First-principles data

Compound & Space group & Case & Functional & Volume per atom [Å^3/atom] & observed \\
\hline
HgZn3S2Te2 & P3m1 & -1% biaxial strain in the (0001) plane & DFT-PBEsol & 24.6 & - \\
B1 LaSe & - & pressure: 1.5 GPa & rev-vdW-DF2 & 27.9 & LaSe (Fm-3m) at ambient pressure: volume 27.60 Å³/atom (diffraction) \\
α-Mg & - & +2% isotropic strain within the (0001) plane & EAM (force field) & 23.4 & unstrained Mg (P63/mmc): volume 23.79 Å³/atom (diffraction) \\
CsRbCl2 & P4/mmm & - & SevenNet-l3i5+D3(BJ) (machine-learned potential) & 33.1 & - \\
PbCa$_{3}$ & No. 221 & - & DFT-PBE & 32.8 & - \\
AlTiO3 & R3c, no. 161 & - & DFT (LDA) & 9.2 & - \\
Li$_{3}$CsS$_{2}$ & No. 164 & - & DFT (r2SCAN) & 32.3 & - \\
PtAgCu2 & R-3m & -0.8% uniaxial strain along [0001] & PET-OMAD-S (machine-learned potential) & 13.7 & - \\